Simulation summary

Compound & Symmetry & Theory & Result & lab value \\
\hline
orthorhombic FePt$_2$Zn & Pmmm, #47 & DFT-r2SCAN & Fermi-level density of states g(E$_F$) in the presence of SOC 0.40 per eV per atom; cohesive energy with SOC 4.54 eV per atom & - \\
orthorhombic NbFeIr & Imma, #74 & DFT-r2SCAN & total magnetic moment per atom 0.76 μ_B/atom & - \\
RbCd4P3 & R-3m & r2SCAN+rVV10 & energy spacing of the two uppermost valence bands 0.00 eV & - \\
FeNi3 & I4/mmm & DFT-r2SCAN & iron electric field gradient (V$_{zz}$) -1.09 ×10²¹ V/m²; quadrupole asymmetry parameter for iron 0.00 & - \\
tetragonal Sc$_2$MoRh$_5$B$_2$ & P4/mbm, #127 & DFT-r2SCAN & bare Drude plasma energy 3.68 eV; lowest bare plasma energy over all polarisations 2.11 eV; lowest plasmon excitation energy 16.63 eV; absorptance averaged over the solar spectrum in the opaque limit 45 %; T$_{vis}$ of a 10 nm film 21 %; spectral extent of optical hyperbolicity 0.00 eV & - \\
tetradymite-type Bi$_2$Te$_2$Se & - & GW (G0W0@r2SCAN) & theoretical band gap 0.76 eV & band gap = 0.29 eV (maximum of Bi2Te3-Bi2Se3 solid solutions, near this composition) \\
wurtz-kesterite Li$_2$ZnSnSe$_4$ & - & DFT-HSE06 & theoretical band gap 2.58 eV & band gap = 2.0 eV (powder, diffuse reflectance) \\
cubic ScMgAuIn & F$\bar{4}$3m, #216 & DFT-r2SCAN & per-atom electron population of the occupied In(5p) states 3.0; occupied In 5p band centre relative to E$_F$ -2.79 eV & - \\
Nb4SnC2Se & P-6m2 & DFT-r2SCAN & spectral extent of optical hyperbolicity 0.00 eV; average interband contribution to Im(ε) in the 800–2500 nm range 40 & - \\
hexagonal Hf$_6$NiSb$_2$ & P$\bar{6}$2m, #189 & DFT-r2SCAN & bulk modulus K 133 GPa & - \\
orthorhombic RbAgMgS$_2$ & Cmme, #67 & r2SCAN+rVV10 shifted to the HSE06 gap & zero-frequency electronic refractive index 2.09; ion-clamped dielectric constant 4.38; index of refraction n for 589 nm light 2.18; long-wavelength Δn 0.060; Δn(589 nm) 0.071; Abbe number (ν$_d$) 16 & - \\
orthorhombic Pb$_2$NiUS$_5$ & Cmc2$_1$, #36 & DFT-r2SCAN & formation enthalpy -0.97 eV per atom & - \\
monoclinic Li$_2$SrBr$_4$ & C2/m, #12 & r2SCAN+rVV10 & formation enthalpy -1.98 eV per atom & - \\
monoclinic Ac$_3$Re$_2$O$_{10}$ & C2/m, #12 & DFT-r2SCAN & maximum local spin magnetic moment μ$_{spin}$ within a sphere 0.16 μ_B & - \\
C14H10N2NiO4S4 & P-1 & r2SCAN+rVV10 shifted to the HSE06 gap & refractive index n at 39° from [010] (λ = 589 nm) 1.75; n(589 nm) at 44° from the a axis 2.13; refractive index n at 57° from [010] (λ = 589 nm) 2.98 & - \\
Li4CuI5 & R3m & DFT-HSE06 & theoretical minimum vertical gap between the valence and conduction bands 3.50 eV; bandgap calculated with spin–orbit coupling (SOC) 3.32 eV; theoretical E$_g$^dir (with SOC) 3.32 eV & - \\